When YInGaAlN4 in Pm is calculated with LDA, the calculated smallest direct gap is 1.629 eV.

When TiPtSi (titanium platinum silicide) in #216 is calculated with HSE06, the calculated smallest direct gap is 2.636 eV.

When Sc3Bi2AgSe8 (scandium bismuth silver selenide) in #160 is calculated with DD-RSH-CAM+SOC, the calculated smallest direct gap is 1.236 eV.

We ran HSE06 on Al3InS6 (aluminum indium sulfide) in #146 and found that its calculated smallest direct gap is 3.395 eV.

We ran HSE06 on SiSnO4 in #65 and found that its calculated smallest direct gap is 4.148 eV.

When Cl in #14 is calculated with PBEsol0, the calculated smallest direct gap is 4.198 eV.

When 4H-SnS2 is calculated with rev-vdW-DF2, the calculated smallest direct gap is 1.330 eV. Experiment gives SnS2 (P-3m1) a smallest direct gap of 2.88 eV (optical measurement).

When Hg2As3Br in C2/c is calculated with HSE06, the calculated smallest direct gap is 1.846 eV.

When Ga4P3N in #160 is calculated with HISS+SOC, the calculated smallest direct gap is 0.502 eV.

When Mg2ZnO3 (magnesium zinc oxide) in #129 (under uniaxial strain of -1.5% in the [100] direction) is calculated with ωB97X, the calculated smallest direct gap is 10.04 eV.

We ran HSE06 on In3SbAs2 in I-4m2 and found that its calculated smallest direct gap is 0.182 eV.

We ran vdW-DF-cx on BaSr2In4O9 (barium strontium indium oxide) in #155 and found that its calculated smallest direct gap is 1.699 eV.

We ran revPBE0 on wurtzite MgTe (under +4.5% shear between [11-20] and [1-100]) and found that its calculated smallest direct gap is 3.953 eV. In experiments on unstrained MgTe (β, wurtzite, P63mc), the band gap is 3.49 eV (direct).

We ran GW (G0W0@r²SCAN) on CaGaPO in #156 and found that its calculated smallest direct gap is 3.562 eV.

We ran DD-r²SCANH on LaSbO4 in #15 (in the LaBiO4 lattice) and found that its calculated smallest direct gap is 4.854 eV.

We ran r²SCANh on SrCaS2 (strontium calcium sulfide) in #123 (ε_biax = +1.5% in the (001) plane) and found that its calculated smallest direct gap is 3.495 eV.

We ran LDA+SOC on Ca2AsPS6 in R3 and found that its calculated smallest direct gap is 2.097 eV.

We ran HSE06 on Al5P4As in Imm2 (at 2 GPa) and found that its calculated smallest direct gap is 2.085 eV.

We ran HSE06 on zinc-blende SiGe in #216 (under uniaxial strain of +1.5% in the [110] direction) and found that its calculated smallest direct gap is 2.407 eV.

When KInSi in P-6m2 is calculated with PBEsol (remark: doubtful: the gap is so narrow that the bands may be crossed or inverted), the calculated smallest direct gap is 0.516 eV.

When WSTe in #160 (ε_biax = -1.5% in the (0001) plane) is calculated with rev-vdW-DF2, the calculated smallest direct gap is 1.397 eV.

When Ba3La4Se9 in R3 is calculated with HSE06, the calculated smallest direct gap is 2.915 eV.

When chalcopyrite ZnGeAs2 in #122 (under uniaxial strain of -3% in the [100] direction) is calculated with mBEEF, the calculated smallest direct gap is 0.523 eV. Experimentally, unstrained ZnGeAs2 (I-42d) has a band gap of 1.15 eV.

We ran GLLB-SC on MgPb5SSe5 in P2/m (+1.5% biaxial strain in the (001) plane) and found that its calculated smallest direct gap is 1.049 eV.

When K2SeCl4 in #139 (in the K2TeCl4 lattice) is calculated with WC, the calculated smallest direct gap is 2.215 eV.

When Sc2InGaN4 in C2/m is calculated with HSE06, the calculated smallest direct gap is 3.028 eV.

When KTl2AlF6 in Fm-3m is calculated with mTASK, the calculated smallest direct gap is 7.351 eV.

We ran MN15-L on PbSn4SeTe4 in #107 and found that its calculated smallest direct gap is 0.266 eV.

When Li2Ga2Se3Te in #5 (ε_biax = -1% in the (010) plane) is calculated with HSE06, the calculated smallest direct gap is 2.962 eV.

When Ba3V2O8 in R-3m is calculated with HSE06, the calculated smallest direct gap is 5.561 eV. Experimentally, it has an optical gap of 3.57 eV (powder, diffuse reflectance edge).

When ScCd2BiO6 (scandium cadmium bismuth oxide) in #146 is calculated with DD-RSH-CAM, the calculated smallest direct gap is 3.610 eV.

We ran v2-sregTM on Mg2BeS3 in Cc (+4.5% shear strain between [010] and [001]) and found that its calculated smallest direct gap is 3.704 eV.